With HSE06@PBE, we obtain for hexagonal lithium phosphide(11$\bar{2}$0) surface (8.5 Å film) a calculated band gap of 1.6 eV.

With HSE06@PBE, we obtain for trigonal Ga$_{2}$AlAs$_{3}$(11$\bar{2}$0) surface [P3m1] (8.1 Å film) a calculated band gap of 1.7 eV.

With HSE06@PBE, we obtain for the (10-10) surface of wurtzite AlP [P63mc] (10.0 Å film) a calculated band gap of 2.6 eV. In the lab, bulk AlP (sphalerite, F-43m) shows a band gap of 2.5 eV (298 K).

With HSE06@PBE, we obtain for rutile tin dioxide(1 0 0) surface [P4$_{2}$/mnm] (9.6 Å film) a calculated band gap of 2.9 eV. Measurements on bulk SnO2 (P42/mnm) find a band gap of 3.5 eV (approximate).

With DFT (LDA), we obtain for a two-dimensional (2D) nanosheet of skippenite (Bi$_{2}$Se$_{2}$Te) [R$\bar{3}$m] (1 layer) a calculated band gap of 1.1 eV. In the lab, bulk Bi2Se2Te (alloy, R-3m) shows a band gap of 0.25 eV (ARPES at 10-80 K).

With DFT (LDA), we obtain for orthorhombic IrNiGeSi(1 1 0) surface [Pmm2] (6.8 Å film) a calculated band gap of 0.0 eV.

Calculations on the (0001) surface of ilmenite-type MgSnO3 [R-3] (9.4 Å film) with DFT-PBEsol yield a calculated band gap of 3.0 eV. Experiment gives MgSnO3 (phase not stated) an optical gap of 3.38 eV (film, direct allowed, spray-deposited from 1:1 Mg:Sn solution, annealed at 500 C, Tauc plot).

With PBE+D3(BJ), we obtain for a sheet of HfSbCl [P3m1] (1 layer) a calculated band gap of 0.0 eV.

Calculations on BaPCl [Cc] with PBE+SOC yield a calculated band gap of 0.6 eV.

With DFT-PBEsol, we obtain for the (110) surface of TiCoBi [F-43m] (8.4 Å film) a calculated band gap of 0.2 eV.

Calculations on orthorhombic Ta$_{2}$NbSi$_{6}$ [C222] with DFT-PBE yield a calculated band gap of 0.0 eV.

Calculations on α-lead fluoride(0 0 1) surface [Pnma] (11.5 Å film) with HSE06@PBE yield a calculated band gap of 5.6 eV. When bulk PbF2 (phase not stated) is measured, the band gap is 5.8 eV (300 K).

Calculations on a two-dimensional (2D) nanosheet of monoclinic ordered Sn$_{0.5}$Ge$_{0.5}$Se$_{0.25}$Te$_{0.75}$ [Pm] (1 layer) with DFT (LDA) yield a calculated band gap of 0.3 eV.

Calculations on orthorhombic TaPtSi$_{2}$(1 0 0) surface [Pmn2$_{1}$] (7.0 Å film) with DFT-PBE (remark: doubtful: the gap is so narrow that the bands may be crossed or inverted) yield a calculated band gap of 0.0 eV.

Calculations on a two-dimensional (2D) nanosheet of Hf$_{2}$PS$_{2}$Cl with DFT-PBEsol (remark: doubtful: the gap is so narrow that the bands may be crossed or inverted) yield a calculated band gap of 0.1 eV.

Calculations on the (10-10) surface of NbMo2 [P-3m1] (5.3 Å film) with WC yield a calculated band gap of 0.0 eV.

With HSE06@PBE, we obtain for monoclinic YAl$_{3}$N$_{4}$ [C2/m] a calculated band gap of 3.1 eV.

With optB88-vdW, we obtain for In2GaAs3 [I-4m2] a calculated band gap of 0.0 eV.

With HSE06@PBE, we obtain for monoclinic ordered In$_{0.75}$Al$_{0.125}$Ga$_{0.125}$N [Cm] a calculated band gap of 1.2 eV.

With PBE+D3(BJ), we obtain for the (0001) surface of LiMg2 [P63/mmc] (22.7 Å film) a calculated band gap of 0.0 eV.

With DFT-PBE, we obtain for tetragonal PtAl$_{4}$(1 1 0) surface [I4/m] (8.8 Å film) a calculated band gap of 0.0 eV.

Calculations on a two-dimensional (2D) nanosheet of HfTeS with DFT-PBEsol yield a calculated band gap of 0.2 eV.

With HSE06@PBE, we obtain for a two-dimensional (2D) nanosheet of monoclinic Sn$_{3}$S$_{2}$Se$_{4}$ [Cm] (2 layers) a calculated band gap of 1.3 eV.

Calculations on a two-dimensional (2D) nanosheet of CdBr$_{2}$ (cadmium bromide) with HSE06@PBE yield a calculated band gap of 4.4 eV.

Calculations on the (11$\bar{2}$0) surface of hexagonal TiAl (titanium aluminide) [P$\bar{6}$m2] (10.1 Å film) with DFT (r2SCAN) yield a calculated band gap of 0.0 eV. Measurements on bulk TiAl (phase not stated) find a band gap of 0 eV (metallic, no gap).

Calculations on a (100) film of IrPtSi2 (about 7 Å thick (on the ordered crystal's own axes), with Ru for the outermost Ir) with DFT-PBEsol yield a calculated band gap of 0.0 eV.

Calculations on ZrMoSi [Fmmm] with DFT-PBE yield a calculated band gap of 0.0 eV.

Calculations on rocksalt yttrium nitride(0 0 1) surface [Fm$\bar{3}$m] (9.8 Å film) with DFT (LDA) yield a calculated band gap of 0.2 eV. Experimentally, bulk YN (Fm-3m) has a band gap of 1.5 eV.

With HSE06@PBE, we obtain for cubic ordered GaAs$_{0.75}$P$_{0.25}$ [P$\bar{4}$3m] a calculated band gap of 1.6 eV. Experimentally, GaAs0.75P0.25 (alloy, F-43m) has a band gap of 1.72 eV (film, photoluminescence).

Calculations on rhombohedral GeSb$_{2}$S$_{2}$Te$_{2}$ [R3m] with rev-vdW-DF2 (remark: doubtful: the gap is so narrow that the bands may be crossed or inverted) yield a calculated band gap of 0.1 eV.

With DFT-PBE, we obtain for trigonal PdPtSbSn(11$\bar{2}$0) surface [P3m1] (4.1 Å film) a calculated band gap of 0.0 eV.

With HSE06@PBE, we obtain for trigonal YAgSe$_{2}$(11$\bar{2}$0) surface [P3m1] (6.2 Å film) a calculated band gap of 2.2 eV.